DFT results

Experiment gives CoFe (Pm-3m) a volume of 11.66 Å³/atom (diffraction). EAM (force field) gives CoFe in R-3m a cell volume per atom of 11.3 Å^3/atom.

GGA-PBE gives LaCu2Ge2 in I4/mmm a cell volume per atom of 18.5 Å^3/atom.

GGA-PBEsol predicts that tetragonal ordered Sn<sub>0.25</sub>Ge<sub>0.75</sub> in P-4m2 has a cell volume per atom of 26.3 Å^3/atom.

Experiment gives BN (F-43m) a volume of 5.91 Å³/atom (diffraction). PET-OMAD-S (machine-learned potential) gives w-boron nitride in P6<sub>3</sub>mc a cell volume per atom of 5.9 Å^3/atom.

GGA-PBEsol predicts that SnSiO4 in C2221 has a cell volume per atom of 16.3 Å^3/atom.

GGA-PBE predicts that orthorhombic HfSnO<sub>4</sub> in Cmmm has a cell volume per atom of 12.7 Å^3/atom.

GGA-PBE gives tetragonal K<sub>2</sub>TaSbO<sub>6</sub> in P4/mmm a cell volume per atom of 13.0 Å^3/atom.

AM05 predicts that LiBi in P4/mmm has a cell volume per atom of 23.6 Å^3/atom.

GGA-PBEsol predicts that monoclinic ordered In<sub>0.5</sub>Ga<sub>0.25</sub>Al<sub>0.25</sub>N in Pm has a cell volume per atom of 13.0 Å^3/atom.

As measured, TaTe4 (P4cc) has a volume of 28.89 Å³/atom (diffraction). GGA-PBEsol predicts that tetragonal tantalum tetratelluride (TaTe<sub>4</sub>) in P4/mcc has a cell volume per atom of 28.7 Å^3/atom.

When LaAlO3 (R-3c) is measured, the volume is 10.85 Å³/atom (diffraction). GGA-PBE predicts that rhombohedral perovskite lanthanum aluminate has a cell volume per atom of 11.1 Å^3/atom.

GGA-PBE gives TiIrO4 in I-4m2 a cell volume per atom of 12.3 Å^3/atom.

PBE+D3(BJ) gives tetragonal ordered KI<sub>0.5</sub>Cl<sub>0.5</sub> in P4/mmm a cell volume per atom of 37.8 Å^3/atom.

PBE+D3(BJ) predicts that orthorhombic ordered Sb<sub>2</sub>Se<sub>1.5</sub>S<sub>1.5</sub> in Pmn2<sub>1</sub> has a cell volume per atom of 25.0 Å^3/atom.

MACE-MPA-0 (machine-learned potential) predicts that orthorhombic Mn<sub>2</sub>AsPO<sub>8</sub> in Amm2 has a cell volume per atom of 12.1 Å^3/atom.

GGA-PBEsol predicts that trigonal MoW<sub>5</sub>C<sub>3</sub>Si<sub>3</sub> in P31m has a cell volume per atom of 12.4 Å^3/atom.